Compound; Symmetry; System; Functional; Remark; Highest-frequency Γ mode without LO–TO splitting [cm⁻¹]; experiment
Ge2 Lu1 Nb1 O8; I-4; -; DFT-PBEsol; without LO-TO splitting; 765; -
BN; P-6m2; -1.5% uniaxial strain along [1-100]; GFN1-xTB (tight binding); without LO-TO splitting; 1298; unstrained BN (hexagonal, AA' stacking, P63/mmc): highest zone-centre phonon 1366 cm⁻¹ (Raman spectroscopy)
hexagonal CrSi2; -; under biaxial strain of -1% in the (0001) plane; PET-MAD-S 1.6 (machine-learned potential); without LO-TO splitting; 473; unstrained CrSi2 (P6422): highest zone-centre phonon 456 cm⁻¹ (single crystal, 295 K, circularly polarised Raman)
Al1 Li1 Mo1 Os1; F-43m; -; DFT-HSE06; without LO-TO splitting; 484; -